With r2SCAN, we obtain for AgMnO2 (space group No. 194) an average DOS within approximately ±0.2 eV of the Fermi level of 0.410 states/eV per atom, a spin polarization near the Fermi level of 100 % and a maximum local spin moment of 3.453 μ_B. With HSE06@PBE, we obtain for α-GaPO4 (space group P3121) (+1.2% biaxial strain in the (0001) plane) a calculated band gap E_g of 6.3 eV. Experiment gives unstrained GaPO4 (P3121) a band gap of 7.1 eV.